At the HSEsol level, the (11-20) surface of trigonal Cd2HgSeTe2 (space group No. 156) (slab thickness = 9.0 Å) shows a theoretical Eg of 1.80 eV. At the r²SCAN level, the (11-20) surface of InN (slab thickness = 10.7 Å) shows a theoretical Eg of 0.53 eV. When bulk InN (wurtzite, P63mc) is measured, the band gap is 0.7 eV (298 K, approximate). At the HSE06@PBE level, the (0001) surface of alpha-Ga2O3 (space group R-3c) (11.2 Å film) shows a theoretical Eg of 4.48 eV. Experiment gives bulk Ga2O3 (α, corundum, R-3c) a band gap of 5.1 eV. According to SCC-DFTB (tight binding), the (11-20) surface of hexagonal close-packed Ag (slab thickness = 4.3 Å) has a theoretical Eg of 0.00 eV. In experiments on bulk Ag (Fm-3m), the band gap is 0 eV (a metal, no gap).